Computed values

NiAs-type TiSb (P63/mmc)
functional: r2SCAN+rVV10
N(E) within ~0.2 eV of EF: 0.855 states/eV per atom

ordered AlP₀.₅Sb₀.₅ (#160), +0.5% biaxial strain parallel to (0001)
functional: PBE
calculated direct band gap: 0.357 eV

rhombohedral FeF3 (R-3c)
functional: HSE03
largest local spin magnetic moment μ_spin: 4.130 Bohr magnetons
measured: ordered moment = 4.45 μB (rhombohedral, for Fe, neutron diffraction)

InGaN2 (R3m)
functional: PBEsol
remark: without LO-TO splitting
highest-frequency Γ mode without LO–TO splitting: 648 cm⁻¹

InSe, two-dimensional crystal, uniaxially strained by +4% along a shortest lattice vector, transverse dimensions unchanged
functional: rSCAN
EA: 3.9 eV

In₂Ge₂O₅ (#164), using the Sc₂Ge₂O₅ cell parameters
functional: optB88-vdW
calculated direct band gap: 0.634 eV

ordered K₀.₅Na₀.₅I (#166), -3% biaxial strain parallel to (0001)
functional: RPBE
cell volume per atom: 42 Å3/atom

PdBr₂ (#166), using the NiBr₂ cell parameters
functional: LDA
N(E) within ~0.2 eV of EF: 1.375 states/eV per atom
avg. Fermi velocity vF: 2.887 10⁵ m/s
Hill-averaged shear modulus GH: 9.68 GPa
isotropic Young's modulus in the Voigt–Reuss–Hill (VRH) scheme: 27.21 GPa
C11: 72.28 GPa
C12: 48.60 GPa

altaite (PbTe)
functional: LDA
cell volume per atom: 33 Å3/atom
measured: volume = 33.61 Å³/atom (298 K, diffraction)

Ga₃Al₃P₄As₂ (#25)
functional: PBEsol+D3(BJ)
remark: doubtful: it includes the strain energy of another functional's geometry
E_f: -0.4 eV atom⁻¹

RuFe6 (C2/m), -1.5% uniaxial strain along [010]
functional: PBEsol
total magnetic moment per atom: 2.0 μB per atom

NiAl₄ (#166)
functional: LDA
cell volume per atom: 14 Å3/atom

Na3LiNb4O12 (C2), -1.5% biaxial strain in the (001) plane
functional: HSE06@PBE
calculated direct band gap: 5.904 eV

LiBiTi₂O₆ (#146), +2% biaxial strain parallel to (0001)
functional: PBEsol
strain-induced change in total energy: 7.566 meV per atom
average in-plane stress (tensile positive): 5.260 GPa

MnFeBr₄, two-dimensional crystal, uniaxial strain of +4% in the sheet plane, transverse to the shortest primitive vector, no Poisson relaxation
functional: LDA
N(EF): 1.162 states/eV per atom
spin polarization near EF: -100 %
largest local spin magnetic moment μ_spin: 4.337 Bohr magnetons

MoO3, sheet, +0.5% uniaxial strain in its plane, at right angles to a shortest lattice vector
functional: r2SCAN
ionization potential (IP): 8.9 eV

ordered SnSe₁.₂₅S₀.₇₅ (#8), Cm-ordered, unlike-pair fraction 50%
functional: PET-MAD-S 1.6+D3(BJ) (machine-learned potential)
E_f: -0.5 eV atom⁻¹

TaAlW5Mo (R3m)
functional: r2SCAN
crystal density: 15.86 g/cc
mean NN distance: 2.716 Å
cell parameter a: 4.490 Å
lattice parameter c: 22.00 Å
average distance from the Al site to its 8 nearest neighbors: 2.770 Å

AgCu₂Co (#187)
functional: PET-OMat-S (machine-learned potential)
remark: without LO-TO splitting
highest-frequency Γ mode without LO–TO splitting: 251 cm⁻¹

Li₂TiWO₆ (#123)
functional: r2SCAN
cell volume per atom: 11 Å3/atom

GeSi₂ (#164), -1% biaxial strain parallel to (0001)
functional: PBEsol
lowest zone-center optical phonon frequency (negative if imaginary): 72.72 cm⁻¹

ordered Ga₀.₅Al₀.₅Sb (#160)
functional: PBE
K0: 47 GPa

CoNi₃Si₈ (#221), -0.5% biaxial strain parallel to (001)
functional: r2SCAN
cell volume per atom: 13 Å3/atom

orthorhombic La₂Ti₂O₇ (#36), +1% biaxial strain parallel to (001)
functional: PBEsol
strain-induced change in total energy: 1.722 meV per atom
average in-plane stress (tensile positive): 2.229 GPa